Calculated properties

HISS predicts that the (100) surface of KNaSmNbO5 (P4/nmm) (5.6 Å film) (remark: doubtful: it includes the strain energy of another functional's geometry) has a surface energy σ of 0.2 J/m2.
r2SCAN+SOC gives a neutral vacant Si site (VSi) (9-fold site) in orthorhombic Y$_{3}$GaSi$_{3}$ (Imm2) (relative to the pure elements, supercell of 35 atoms) (remark: doubtful: it includes the strain energy of another functional's geometry) a defect formation energy of 2.1 eV.
BEEF-vdW gives a (100) surface slab of Y$_{2}$Ni$_{2}$Sn (around 7 Å in thickness, indices relative to the ordered structure's axes, outermost Ni exchanged for Pt) a DOS within ~0.2 eV of E$_{F}$ of 0.636 states/eV per atom.
DFT (PBEsol) gives substitutional Li on the Au site (LiAu) (12-fold site) in tetragonal MgAu$_{5}$Bi (P4/mmm) (1 of 20 replaced) a substitution energy of -0.6 eV.
DFT-LDA gives the (100) facet of orthorhombic PtAl$_{3}$ (Pnma) (film thickness 10.2 Å) a computed bandgap of 0.0 eV.
DFT (PBEsol) gives the (110) facet of tetragonal Ru$_{2}$NiAl$_{3}$ (P4/mmm) (film thickness 6.3 Å) a DOS within ~0.2 eV of E$_{F}$ of 0.757 states/eV per atom.
HSEsol gives rhombohedral Sc$_{3}$CrS$_{6}$ (R$\bar{3}$) a computed width of the largest electronic gap close to E$_{F}$ of 1.568 eV, a computed HOMO-LUMO energy gap ΔE$_{HL}$ of 1.568 eV and a largest atomic spin magnetic moment of 2.962 μ_B.
Experimentally, undoped SrTa2O6 (Pnma) has a band gap of 4.4 eV (powder, diffuse-reflection absorption spectroscopy). hybrid DFT (HSE06) gives substitutional Hf on the Sr site (HfSr) in orthorhombic SrTa$_{2}$O$_{6}$ (Pnma) (1 of 4 replaced) a computed width of the largest electronic gap close to E$_{F}$ of 4.580 eV, a computed HOMO-LUMO energy gap ΔE$_{HL}$ of 0.156 eV, a net magnetic moment of the simulation cell (spin only) of 0.000 μ_B and a largest atomic spin magnetic moment of 0.148 μ_B.
DFT (r2SCAN) gives a neutral Pd vacancy (site 2 of 5) in ZrPd14Au (P4/mmm) (32-atom cell) an average nearest-neighbor outward relaxation at the defect site of -0.025 Å and a maximum atomic displacement in the host lattice of 0.047 Å.
hybrid DFT (HSE06) gives the (010) surface of Cs2TeO2F4 (C2/m) (9.4 Å film) a surface energy σ of 0.2 J/m2.
hybrid DFT (HSE06) predicts that the (010) RbK2SnSb3 surface (Cm, #8) (4.3 Å slab) has a computed minimum direct energy gap of 0.659 eV.
DFT (r2SCAN) gives substitutional Pt on the Au site (PtAu) (site 2 of 3) in orthorhombic Pd$_{6}$Au$_{5}$Zn (Immm) (with 10% platinum) a DOS within ~0.4 eV of E$_{F}$ of 0.687 states/eV per atom.
DFT (r2SCAN) predicts that an ultrathin sheet of tetragonal VTe$_{4}$ (P4/nbm) (1L nanosheet) (remark: doubtful) has a DOS spin polarization near E$_{F}$ of 30.92 %.
PET-OMAD-S (machine-learned potential) gives neutral C in an interstitial position (C$_\text{i}$) in orthorhombic Ta$_{3}$W$_{13}$ (Amm2) (tantalum-rich, 32 atoms/cell) a defect formation energy of 1.0 eV.
DFT (r2SCAN) gives substitutional Sn on the vanadium site (Sn$_\text{V}$) in orthorhombic Cs$_{2}$AgVS$_{4}$ (Fddd) (1 of 4 replaced) a largest atomic spin magnetic moment of 0.084 μ_B.
hybrid DFT (HSE06) gives Zn substituting for In in InGa3N4 (R3m) (1 in 4) (remark: doubtful: it includes the strain energy of another functional's geometry) a substitution energy of 1.0 eV.